PBEsol predicts that NaAgO$_2$ [C2/m] has a lowest optical phonon frequency at Γ (imaginary shown as negative) of 134.4 cm-1.
PBE gives CdZnSi [P$\bar{6}$m2] (8 GPa) a volume per atom of 17.3 Å3/atom.
MACE-MPA-0+D3(BJ) (machine-learned potential) gives Mo$_4$S$_7$Se [Cm] a polycrystalline shear modulus in the Voigt-Reuss-Hill approximation of 43.76 GPa, a Young's modulus (Voigt–Reuss–Hill average) of 111.5 GPa and a polycrystalline Poisson's ratio ν (Hill average) of 0.274.
MACE-MPA-0 (machine-learned potential) predicts that SrAl$_2$SnO$_6$ [R32] (remark: without LO-TO splitting) has a top zone-centre optical mode of 753 cm-1.
PBEsol gives W$_3$Ru [P2/m] (+3.6% shear, axes [010] and [100]) a near-Fermi-level density of states (DOS, window half-width ≈ 0.2 eV) of 0.868 states/eV per atom, a ⟨v$_F$⟩ of 4.427 10⁵ m/s, a strain energy of 7.467 meV per atom and a shear stress τ of 4.472 GPa.
MS2 predicts that IrNiGeSi [Pmc2$_1$] (+1.2% uniaxial strain parallel to [001]) has a near-Fermi-level density of states (DOS, window half-width ≈ 0.2 eV) of 0.340 states/eV per atom.
PBEsol gives GeBi$_2$Se$_2$Te$_2$ [Imm2] a volume per atom of 30.1 Å3/atom.
LDA gives NbTaC2 [P4/mmm] (on the lattice of VTaC2) a near-Fermi-level density of states (DOS, window half-width ≈ 0.2 eV) of 0.313 states/eV per atom and a ⟨v$_F$⟩ of 9.003 10⁵ m/s.
LDA predicts that CuBr [Fm$\bar{3}$m] has a longitudinal wave velocity of the polycrystalline aggregate of 3.920 km/s, a S-wave velocity of the polycrystalline material of 1.668 km/s and an elastic Debye temperature θ$_D$ of 216.6 K. Measurements on CuBr (F-43m) find a longitudinal speed of sound of 3.33 km/s (single crystal, low temperature, resonant Brillouin scattering) and a Debye temperature of 161 K (single crystal, calorimetric, adiabatic calorimetry from 5 K).
PBEsol predicts that YbMn$_2$Sb$_2$ [P$\bar{3}$m1] has a volume per atom of 23.7 Å3/atom. Measurements on YbMn2Sb2 (P-3m1) find a volume of 26.35 Å³/atom (diffraction).
PBE predicts that Ga3ScO6 [R32] (remark: doubtful: it includes the strain energy of another functional's geometry) has a total energy with respect to the R3 configuration with 50% unlike-atom pairs of -0.273 meV per atom.
PBE gives BaHgPbSe$_3$ [P$\bar{6}$] (8 GPa) a volume per atom of 28.6 Å3/atom.
revPBE predicts that HfSiO$_4$ [Cmmm] (+1.5% uniaxial strain parallel to [001]) has a volume per atom of 10.6 Å3/atom. When unstrained HfSiO4 (I41/amd) is measured, the volume is 10.73 Å³/atom (diffraction).
r2SCAN gives SnTiO3 [Imma] an E$_f$ of -2.41 eV/atom.
r2SCAN gives W$_2$Pt [Fm$\bar{3}$m] (remark: without LO-TO splitting) a top zone-centre optical mode of 130 cm-1.
SevenNet-0 (machine-learned potential) gives ScInGa$_2$O$_6$ [R3] a bulk elastic modulus of 179 GPa.
LDA gives A15 V$_3$Si ((111) plane strained biaxially by +0.5%) a near-Fermi-level density of states (DOS, window half-width ≈ 0.2 eV) of 1.552 states/eV per atom.
PBE gives CuZnO2 [P-4m2] a volume per atom of 12.1 Å3/atom.
PBEsol predicts that an ultrathin sheet of SnGeSb$_4$Te$_8$ (isotropic in-plane strain of +1%) has an ionization energy of 4.73 eV.
LDA predicts that Co$_2$Al$_5$ [C2/m] (+2.4% equibiaxial strain in (100), other strain components zero) has a mean NN distance of 2.488 Å, a shortest Co–neighbor distance in the first coordination shell of 2.477 Å and a longest Co–X distance (X = first-shell neighbor) of 2.734 Å.
PBE predicts that TaVS$_5$ [Pm] has a near-Fermi-level density of states (DOS, window half-width ≈ 0.2 eV) of 0.482 states/eV per atom.
PBEsol predicts that Hf$_2$TiVO$_8$ [C2/m] ((001) plane strained biaxially by -1.6%) (remark: doubtful) has a near-Fermi-level density of states (DOS, window half-width ≈ 0.4 eV) of 0.274 states/eV per atom and a spin polarization ratio near the Fermi energy of 96.79 %.
r2SCAN gives HfTaC2 [C2/m] (P4/mmm order) a volumetric mass density of 13.59 g/cc and a mean NN distance of 2.267 Å. In experiments on Ta0.5Hf0.5C (alloy, rock salt, Fm-3m), the density is 13.6 g/cm³ (X-ray diffraction).
vdW-DF2 predicts that anatase-type ZrO$_2$ has a volume per atom of 15.3 Å3/atom. Experiment gives ZrO2 (P21/c) a volume of 11.70 Å³/atom (diffraction).